We ran DFT-PBEsol on TaCoAl2 [I-4m2, tetragonal] and found that its average volume per atom is 14.1 Å³/atom.
We ran PET-MAD-S 1.6 (machine-learned potential) on delta-WN [P-6m2] (+2% biaxial strain in the (0001) plane) and found that its lowest optical phonon frequency at Γ (imaginary shown as negative) is 382.5 cm⁻¹.
We ran DFT (LDA) on WReS3Te [P3m1, trigonal] and found that its near-Fermi-level density of states (DOS, window half-width ≈ 0.2 eV) is 0.457 states/eV per atom.
When NiPt3GeSi3 [Pm, monoclinic] (under biaxial strain of -3.6% in the (010) plane) is calculated with DFT-PBEsol, the calculated band gap is 0.00 eV.
We ran PET-MAD-S 1.6 (machine-learned potential) on rock-salt InP and found that its formation energy is -0.10 eV per atom. Measurements on InP (F-43m) find a formation enthalpy of -22.3 kcal/mol, or -0.484 eV/atom (298 K).
We ran DFT-r2SCAN on LaThRu6B4 [P6/mmm] (-3% biaxial strain in the (10-10) plane) and found that its near-Fermi-level density of states (DOS, window half-width ≈ 0.4 eV) is 0.651 states/eV per atom, its strain-induced change in total energy is 31.91 meV per atom and its average in-plane stress (tensile positive) is -13.16 GPa.
When SrZn2As2 [P-3m1, trigonal] is calculated with PET-OMAD-S (machine-learned potential), the formation energy is -0.66 eV per atom.
When CsGeI2Br [P4/mmm, tetragonal] is calculated with MACE-MPA-0 (machine-learned potential) (remark: without LO-TO splitting), the top zone-centre optical mode is 63 cm⁻¹.
We ran DFT-PBEsol on double perovskite LiSr2ReO6 [Fm-3m, cubic] (+1% axial strain in the [111] direction) and found that its average volume per atom is 12.0 Å³/atom.
We ran rigid-ion Morse (force field) on cubic perovskite BaZrO3 (initial space group Amm2) and found that its VRH Poisson's ratio is 0.258, its longitudinal acoustic velocity (polycrystalline average) is 7.170 km s⁻¹, its S-wave velocity of the polycrystalline material is 4.096 km s⁻¹ and its Debye temperature (elastic) is 552.2 K. When it is measured, the Poisson's ratio is 0.31 and the Debye temperature is 544 K (from elastic constants, ultrasonic pulse echo).
We ran LAK on CsKCr4As4 [C2/m] (at 2 GPa) and found that its near-Fermi-level density of states (DOS, window half-width ≈ 0.2 eV) is 0.324 states/eV per atom.
When NaLaZr2O6 [Cm] is calculated with LDA (VWN), the calculated smallest direct gap is 3.619 eV.
We ran DFT (LDA) on Cr2MnSb3 [P-3m1, trigonal] (under biaxial strain of +1% in the (0001) plane) and found that its magnetization M is 1.30 μB per atom.
When O1-NiO2 [P-3m1, trigonal] (under biaxial strain of -0.75% in the (0001) plane) is calculated with PBE+D3(BJ), the strain-induced change in total energy is 1.483 meV per atom and the average in-plane stress (tensile positive) is -2.952 GPa.
When VW2N3 [Amm2, orthorhombic] is calculated with DFT-PBE, the average volume per atom is 9.8 Å³/atom.
We ran vdW-DF2 on AgO2 [Fd-3m] and found that its formation energy is 0.26 eV per atom.